DFT results

Formula  Space group  observed  Theory  Result
Co1 Fe4 Ti5  P4/mmm, no. 123  -  r2SCAN  avg. Bader charge (Ti) 1.29 e; avg. Bader charge (Fe) -1.30 e; avg. Bader charge (Co) -1.25 e
La2 Pd1 Rh1  C2/m, no. 12  -  r2SCAN  La 5d electron count per atom (filled states) 2.1; EF-referenced center of mass of the occupied La 5d partial DOS -2.26 eV; La 4f electron count per atom (filled states) 0.2; EF-referenced center of mass of the occupied La 4f partial DOS -2.10 eV; Rh 4d electron count per atom (filled states) 8.4; EF-referenced center of mass of the occupied Rh 4d partial DOS -2.40 eV
Cu1 Ta1 Zr1  P4/nmm, no. 129  -  r2SCAN  bulk resistivity times mean free path along the axis where the product is largest 19.5 ×10⁻¹⁶ Ω m²
TiCoCuZn  F-43m  -  r2SCAN  bare intraband plasma frequency ħω_p 3.69 eV; lowest volume plasmon energy Ep 14.85 eV; solar energy absorption of an opaque layer 46 %; daylight transmission at 10 nm thickness 24 %; ⟨ε2^inter⟩ (800–2500 nm) 34
F4 Fe1 H1  C2/c, no. 15  -  r2SCAN+U+rVV10  E_f -2.2 eV per atom
Am1 O6 Th2  P-3m1, no. 164  -  r2SCAN  Vzz at the Th nucleus -2.59 ×10²¹ V/m²; thorium electric field gradient (EFG) asymmetry parameter 0.04; unsigned quadrupole coupling constant (QCC) of Th 195 MHz; highest zero-field quadrupole resonance frequency of the Th nuclei 58.4 MHz
ferroelectric perovskite CdTiO3  Pna21, no. 33  CdTiO3 (Pnma): band gap = 2.8 eV (powder, diffuse reflectance)  r2SCAN  calculated minimum direct band gap 2.86 eV
Co5 Nb1  Cmmm, no. 65  -  r2SCAN  bare intraband plasma frequency ħω_p 3.87 eV; lowest bare plasma energy over all polarisations 2.88 eV; lowest volume plasmon energy Ep 13.51 eV; solar energy absorption of an opaque layer 37 %; daylight transmission at 10 nm thickness 11 %; hyperbolic window width 0.00 eV
Cu2 F8 Ta1  P-3m1, no. 164  -  HSE06  magnitude of the largest Cu magnetic moment within atomic spheres 0.43 Bohr magnetons
Ba3Sr  P2/m  -  r2SCAN  volume per atom 64 Å3/atom
BaPuTiO6  P-31c  -  r2SCAN+U  avg. Bader charge (Ba) 1.71 e; avg. Bader charge (Pu) 2.66 e; avg. Bader charge (Ti) 2.35 e; avg. Bader charge (O) -1.12 e
Cl4 I2 Pu1 Rb2  C2/m, no. 12  -  r2SCAN+rVV10  calculated bandgap energy 0.9 eV
Ga3 Ni1 Sr4  Pmm2, no. 25  -  r2SCAN  Im ε_inter at ħω = 0.5 eV 56; Im ε_inter at ħω = 0.75 eV 33; Im ε_inter at ħω = 1 eV 19; Im ε_inter at ħω = 1.25 eV 16; Im ε_inter at ħω = 1.5 eV 18; Im ε_inter at ħω = 2 eV 11
Ba1 Bi1 Ga1 O4  P21/m, no. 11  -  r2SCAN  slope of Eg versus pressure -16.7 meV/GPa; calculated volumetric deformation potential of the energy gap 0.64 eV; calculated volume deformation potential of the minimum direct band gap 1.10 eV; bulk modulus B 38.3 GPa
Y4PtS3  Cmmm  -  r2SCAN  Y 4d projected DOS at the Fermi level (states/eV per Y atom) 0.67; Pt 5d projected DOS at the Fermi level (states/eV per Pt atom) 0.10; S 3p projected DOS at the Fermi level (states/eV per S atom) 0.068
La1 Mg1 Pt2 Sc2  P-3m1, no. 164  -  r2SCAN  unsigned quadrupole coupling constant (QCC) of Sc 15.9 MHz; highest zero-field quadrupole resonance frequency of the Sc nuclei 3.40 MHz; Vzz at the Mg nucleus 0.29 ×10²¹ V/m²; magnesium electric field gradient (EFG) asymmetry parameter 0.00; unsigned quadrupole coupling constant (QCC) of Mg 1.37 MHz; highest zero-field quadrupole resonance frequency of the Mg nuclei 0.412 MHz
CaMg4Sn3  P4/mmm  -  r2SCAN  Im ε_inter at ħω = 0.5 eV 2.8; Im ε_inter at ħω = 0.75 eV 2.6; Im ε_inter at ħω = 1 eV 3.6; Im ε_inter at ħω = 1.25 eV 6.4; Im ε_inter at ħω = 1.5 eV 11; Im ε_inter at ħω = 2 eV 21
Ca2MgAg  P4/mmm  -  r2SCAN  bare intraband plasma frequency ħω_p 5.54 eV; lowest bare plasma energy over all polarisations 5.29 eV; lowest volume plasmon energy Ep 9.83 eV; negative of the ratio of the real to the imaginary part of the permittivity at 633 nm 1.0; solar energy absorption of an opaque layer 28 %; daylight transmission at 10 nm thickness 48 %
Ni5GaSi  P4/mmm  -  r2SCAN  calculated bandgap energy 0.0 eV
Ba1 Si4 Y1  Pbam, no. 55  -  r2SCAN  Vzz at the Ba nucleus 2.67 ×10²¹ V/m²; barium electric field gradient (EFG) asymmetry parameter 0.15; unsigned quadrupole coupling constant (QCC) of Ba 15.2 MHz; highest zero-field quadrupole resonance frequency of the Ba nuclei 7.65 MHz; Vzz at the Y nucleus 1.36 ×10²¹ V/m²; yttrium electric field gradient (EFG) asymmetry parameter 0.79
In1 Rh3 V2  P4/mmm, no. 123  -  r2SCAN  modulus of rigidity (G) 91.8 GPa; tensile modulus 240 GPa; transverse contraction ratio 0.30; crystal density 9.96 g cm⁻³; bulk modulus B 204 GPa; universal anisotropic index 0.50
Ir3 Mg1  Cmmm, no. 65  -  r2SCAN  bare intraband plasma frequency ħω_p 7.13 eV; lowest bare plasma energy over all polarisations 6.27 eV; lowest volume plasmon energy Ep 14.44 eV; negative of the ratio of the real to the imaginary part of the permittivity at 633 nm 0.82; solar energy absorption of an opaque layer 25 %; daylight transmission at 10 nm thickness 17 %
C13H14N2O4  P21  -  r2SCAN+rVV10  C 2p electron count per atom (filled states) 2.6; mean energy of the filled carbon 2p states measured from the valence band edge -5.81 eV; H 1s electron count per atom (filled states) 0.6; mean energy of the filled hydrogen 1s states measured from the valence band edge -6.13 eV; O 2p electron count per atom (filled states) 4.5; mean energy of the filled oxygen 2p states measured from the valence band edge -4.47 eV
FrYMnTe3  Cmcm  -  r2SCAN+rVV10  E_f -1.3 eV per atom